DFT results

Formula	Space group	Case	Theory	Remark	Calculated band gap [eV]	experiment
Lu₃RhNi₂	No. 123	same cell size and shape as Sc₃RhNi₂	r2SCAN	-	0.00	-
Be₂SSe	No. 122	-0.8% uniaxial strain parallel to [100]	HSE06	-	3.68	-
CsPdO₆Br	No. 149	same cell size and shape as CsPdO₆I	HSE06	-	2.86	-
zinc-blende CdS	F-43m	+3% shear strain between [110] and [001]	r²SCANh	-	2.05	unstrained CdS (cubic, F-43m): band gap 2.5 eV (direct)
Hf₂TaNbC₄	No. 25	-	PBEsol	-	0.00	-
Al2AsSb	Pmm2	-	HSE06	-	1.24	-
Mg₂SeTe	No. 166	-	HSE06	-	1.17	-
BiSbGeO5	Cm	-	r2SCAN	-	2.85	-
Rb₂Zn₂AsSb	No. 187	-	LDA	-	0.00	-
SO2	P212121	+1.5% shear strain between [001] and [010]	HSE06+D3	-	4.49	-
GaAl2P2N	Imm2	-	GW (G0W0 from r²SCAN)	-	1.89	-
mercury(II) sulfide (HgS)	No. 160	-	LDA	-	0.00	HgS (P3121): band gap 2.1 eV (red form)
Cu₂InGaSe₄	No. 82	-	HSE06	-	2.21	-
Be₂HgZnSe₄	No. 8	sheared by +1.8% between the [100] and [010] axes	HSE06	-	2.06	-
CuNiAuIn₂	No. 8	-	PBEsol	-	0.00	-
Y6Pt3Al2Ga	C2	-	HSE06	-	0.00	-
methane (CH₄)	No. 217	at p = 0.5 GPa	DD-r²SCANH	-	12.72	-
Ag₂HgGeTe₄	No. 121	-	HSE06	-	0.23	-
KNa₂Sb	No. 225	+0.8% isotropic strain within the (001) plane	HSE06@PBE	-	1.39	KNa2Sb (cubic, Fm-3m): band gap 1.0 eV (p-type photocathode)
SrMn₂Sb₂	No. 164	+1% isotropic strain within the (0001) plane	PBEsol+DMFT	not the ground state	0.00	-
ZrVC	No. 12	-	HSE06	-	0.00	-
thallium(III) oxychloride (TlOCl)	No. 59	-	GW (G0W0 from r²SCAN)	-	1.57	-
MnP-type nickel monogermanide	-	-1% uniaxial strain parallel to [001]	HSEsol	-	0.00	-
Ta2HfC3	Immm	-	rSCAN	-	0.00	-
sodium tetrachloroindate (NaInCl₄)	No. 82	-	QSGW	-	7.84	-
delafossite copper aluminum dioxide	No. 166	under uniaxial strain of +2% in the [0001] direction, other dimensions fixed	AM05	-	1.68	-
V₉TiRe₂	No. 65	-	PBEsol	-	0.00	-
MgZn₃Te₄	No. 6	-	HSE06	-	2.26	MgZn3Te4 (alloy, F-43m): band gap 2.4 eV (UV-vis-NIR transmittance)
alpha-PbO2-type GeO2	Pbcn	-	r²SCAN+D3(BJ)	-	2.91	GeO2 (rutile, P42/mnm): band gap 4.68 eV (10 K, optical absorption)
HfTiMoNi	No. 216	-	HSE06	-	0.00	-
Cs₂SrSnTe₄	No. 121	same cell size and shape as Rb₂SrSnTe₄	MS2	-	1.53	-
Ba₂CdWO₆	No. 87	-	MS-PBEl	-	3.43	-